With M06-SX, we obtain for B2 strontium telluride a calculated smallest direct gap of 1.077 eV, a hole effective mass (harmonic mean over directions) of 0.279 m₀ and a median of the optical transition energies of 5.486 eV. When SrTe (Fm-3m) is measured, the smallest direct gap is 3.6 eV (optical spectroscopy).
Calculations on tetragonal Ca$_{2}$B$_{2}$SiO$_{7}$ (P$\bar{4}$2$_{1}$m) (+2% uniaxial strain along [100], other dimensions held) with DFT (PBEsol) yield a calculated smallest direct gap of 5.812 eV.
With HSE06 hybrid DFT, we obtain for Sr2CdSb2 (Cmc21) a calculated smallest direct gap of 1.282 eV.
Calculations on monoclinic arsenic(V) oxide (C2/c) with HSE06 hybrid DFT yield a calculated smallest direct gap of 4.077 eV.
With rev-vdW-DF2, we obtain for InPS (C2/m) a calculated smallest direct gap of 1.104 eV.
Calculations on SnMgO2 (P21/m) with HSE06@PBE yield a calculated smallest direct gap of 3.219 eV.
Calculations on tetragonal BaAgPO$_{4}$ (P$\bar{4}$2c) with HSE06 hybrid DFT yield a calculated smallest direct gap of 4.159 eV and a median of the optical transition energies of 12.46 eV.
With r2SCAN meta-GGA, we obtain for LuScTa2O8 (P2) (-0.75% biaxial strain in the (100) plane) a calculated smallest direct gap of 4.633 eV.
With r²SCAN+D3(BJ), we obtain for PbSnO3 (R-3c) (at 6 GPa) a calculated smallest direct gap of 3.209 eV. As measured, PbSnO3 (Fd-3m) at ambient pressure has a band gap of 2.8 eV (powder, UV-vis diffuse reflectance).
With B1WC, we obtain for SrPbH2O2ClBr (P3m1) (+1.6% uniaxial strain along [11-20]) a calculated smallest direct gap of 4.743 eV.
Calculations on orthorhombic Na$_{2}$SiSe$_{3}$ (Cmc2$_{1}$) (+1% biaxial strain in the (001) plane) with TASK yield a calculated smallest direct gap of 3.789 eV.
Calculations on monoclinic CuNCO (Cm) with HSE06 hybrid DFT yield a calculated smallest direct gap of 4.335 eV and a hole effective mass (harmonic mean over directions) of 2.953 m₀.
Calculations on rhombohedral LiRhSi$_{2}$O$_{6}$ (R3) with GW (G0W0@HSE06) yield a calculated smallest direct gap of 5.657 eV.
Calculations on tetragonal cadmium titanium oxide (I4/mcm) with HSE06 hybrid DFT yield a calculated smallest direct gap of 3.296 eV. When CdTiO3 (Pnma) is measured, the band gap is 2.8 eV (powder, diffuse reflectance).
With DD-RSH-CAM, we obtain for monoclinic C$_{13}$H$_{10}$N$_{4}$Se$_{5}$ (C2) (remark: doubtful: the cells may differ in a second way, such as a distortion that only some of them made, so their differences needn't come from the stated change) a calculated smallest direct gap of 1.966 eV.
With HSE06 hybrid DFT, we obtain for monoclinic LaYbH$_{2}$O$_{4}$ (Pm) (-1.6% biaxial strain in the (100) plane) (remark: 4f levels left out) a calculated smallest direct gap of 5.585 eV, a median of the optical transition energies of 11.91 eV, a total energy per atom referenced to zero strain of 3.856 meV atom⁻¹ and a mean in-plane normal stress in the tension-positive convention of -3.107 GPa.
With CAM-B3LYP, we obtain for Mg6TiO8 (Fm-3m) (+1% uniaxial strain along [001]) a calculated smallest direct gap of 8.816 eV, a total energy per atom referenced to zero strain of 0.614 meV atom⁻¹ and a σ$_{uniaxial}$ (tensile > 0) of 1.960 GPa.
With WC, we obtain for cubic Ba$_{4}$As$_{2}$S (Fd$\bar{3}$m) a calculated smallest direct gap of 0.837 eV.
Calculations on CO2 (P42/mnm) with HSE06+D3 yield a calculated smallest direct gap of 8.741 eV, a shear modulus (VRH average) of 2.81 GPa, a Hill-averaged Young's modulus of 7.28 GPa, a c$_{11}$ of 6.11 GPa, a c$_{12}$ of 5.35 GPa and a c$_{13}$ of 5.43 GPa. In experiments on CO2 (solid, Pa-3), the Young's modulus is 13.12 GPa (80 K).
Calculations on Ca2Al3GaTe8 (C2) with DFT (PBEsol) (remark: doubtful: it relaxed to a cell whose proportions differ from the given one's by over 8%) yield a calculated smallest direct gap of 1.799 eV.
With HSE06 hybrid DFT, we obtain for trigonal BaSrAl$_{4}$O$_{8}$ (P$\bar{3}$1m) a calculated smallest direct gap of 6.205 eV.
Calculations on YScCu2O4 (P-3m1) (-2.4% biaxial strain in the (0001) plane) with HSE06 hybrid DFT yield a calculated smallest direct gap of 3.980 eV.
With HSE06 hybrid DFT, we obtain for K2CaMn2Te4 (Cm) a calculated smallest direct gap of 2.841 eV and a highest spin magnetic moment among all atomic sites of 4.419 μ_B.
Calculations on trigonal Pb$_{2}$CdBr$_{6}$ (P$\bar{3}$1m) (-1% uniaxial strain along [11-20]) with rev-vdW-DF2 yield a calculated smallest direct gap of 2.715 eV.